Computed values

## hexagonal Ti2AlN (P63/mmc, No. 194), +1.2% biaxial strain in the (0001) plane
r²SCAN results
volume: 13.3 Å³/atom

## L12 Pd3Au (Pm-3m, No. 221)
GGA-PBEsol results
volume: 15.1 Å³/atom

## cubic vanadium metal (V) (Im-3m, No. 229), -1% biaxial strain in the (001) plane
GGA-PBE results
volume: 13.4 Å³/atom
experiment: unstrained V (Im-3m): volume 13.83 Å³/atom (diffraction)

## BaAu2 (P6/mmm), +1% biaxial strain in the (10-10) plane
optB88-vdW results
volume: 28.6 Å³/atom
experiment: unstrained BaAu2 (P6/mmm): volume 27.44 Å³/atom (diffraction)

## trigonal HfSiC2 (P3m1, No. 156), +1% uniaxial strain along [1-100]
PET-OMat-S (machine-learned potential) results
volume: 13.4 Å³/atom

## tetragonal ordered Sc0.5In0.5N (P-4m2, No. 115), -2% biaxial strain in the (001) plane
PET-OMAD-S (machine-learned potential) results
volume: 14.6 Å³/atom

## InAl2PAs2 (I-4m2), -0.75% biaxial strain in the (001) plane
GGA-PBEsol results
volume: 23.5 Å³/atom

## muriate of potash (KCl)
GGA-PBE results
volume: 32.6 Å³/atom
experiment: volume 30.94 Å³/atom (diffraction)

## SnGeSi4 (I-4m2)
PET-OMAD-S (machine-learned potential) results
volume: 22.5 Å³/atom

## B1 barium monotelluride, at 2 GPa
PET-OMAD-S (machine-learned potential) results
volume: 39.5 Å³/atom
experiment: BaTe (Fm-3m) at ambient pressure: volume 42.62 Å³/atom (diffraction)

## wurtzite carborundum, +2.4% uniaxial strain along [0001]
GFN1-xTB (tight binding) results
volume: 11.5 Å³/atom
experiment: unstrained SiC (P63mc): volume 10.34 Å³/atom (diffraction)

## orthorhombic LiC (Immm, No. 71)
DFT-LDA results
volume: 10.8 Å³/atom
experiment: volume 11.99 Å³/atom (diffraction)

## hexagonal magnesium diboride, +0.8% uniaxial strain along [0001]
r²SCAN results
volume: 9.6 Å³/atom
experiment: unstrained MgB2 (P6/mmm): volume 9.68 Å³/atom (diffraction)

## rhombohedral GaBP2 (R3m, No. 160)
GGA-PBE results
volume: 16.2 Å³/atom

## rhombohedral potassium lanthanum sulfide (KLaS2) (R-3m, No. 166), +3% biaxial strain in the (0001) plane
PET-OMAD-S (machine-learned potential) results
volume: 29.3 Å³/atom
experiment: unstrained KLaS2 (R-3m): volume 28.79 Å³/atom (300 K, diffraction)

## trigonal SrGaSiH (P3m1, No. 156)
PET-OMAD-S (machine-learned potential) results
volume: 18.0 Å³/atom
experiment: volume 19.00 Å³/atom (diffraction)

## half-Heusler ScNiSb (F-43m, No. 216), at 10 GPa
GGA-PBEsol results
volume: 17.0 Å³/atom

## rock-salt caesium hydride (Fm-3m, No. 225)
PET-OMAD-S (machine-learned potential) results
volume: 30.6 Å³/atom
experiment: volume 32.40 Å³/atom (diffraction)

## orthorhombic SnPb3O8 (Immm, No. 71)
PBE+D3 results
volume: 14.3 Å³/atom

## germanium (Ge)
PET-OMAD-S (machine-learned potential) results
volume: 22.8 Å³/atom
experiment: volume 22.64 Å³/atom (298 K, diffraction)

## hexagonal molybdenum monophosphide
GGA-PBE results
volume: 14.6 Å³/atom
experiment: volume 14.35 Å³/atom (diffraction)

## GeC (R-3m), +2.4% uniaxial strain along [0001]
RPBE results
volume: 13.1 Å³/atom

## β1-Cu3Al (Fm-3m), +2.4% biaxial strain in the (001) plane
GGA-PBEsol results
volume: 12.0 Å³/atom

## NaCl-type lanthanum monoantimonide, -1% biaxial strain in the (001) plane
DFT-LDA results
volume: 32.4 Å³/atom
experiment: unstrained LaSb (Fm-3m): volume 33.93 Å³/atom (diffraction)

## hexagonal trisodium antimonide
r²SCAN results
volume: 29.0 Å³/atom
experiment: volume 29.48 Å³/atom (diffraction)

## zinc-blende beryllium telluride, -0.8% biaxial strain in the (001) plane
LAK results
volume: 23.1 Å³/atom

## ZrPtGe (F-43m)
GGA-PBEsol results
volume: 19.2 Å³/atom
experiment: ZrPtGe (Pnma): volume 16.91 Å³/atom (295 K, diffraction)

## half-Heusler titanium cobalt antimonide
PET-OMAD-S (machine-learned potential) results
volume: 16.4 Å³/atom

## B2 CuPd (Pm-3m)
PET-OMat-S (machine-learned potential) results
volume: 13.6 Å³/atom
experiment: volume 13.34 Å³/atom (diffraction)

## indium monophosphide (InP), -0.75% biaxial strain in the (111) plane
GFN1-xTB (tight binding) results
volume: 26.4 Å³/atom
experiment: unstrained InP (F-43m): volume 25.27 Å³/atom (diffraction)

## AlB2-type scandium diboride, at 20 GPa
r²SCAN results
volume: 9.3 Å³/atom
experiment: ScB2 (P6/mmm) at ambient pressure: volume 10.08 Å³/atom (diffraction)

## zinc-blende BeSe (F-43m), -0.75% uniaxial strain along [111]
GGA-PBEsol results
volume: 16.8 Å³/atom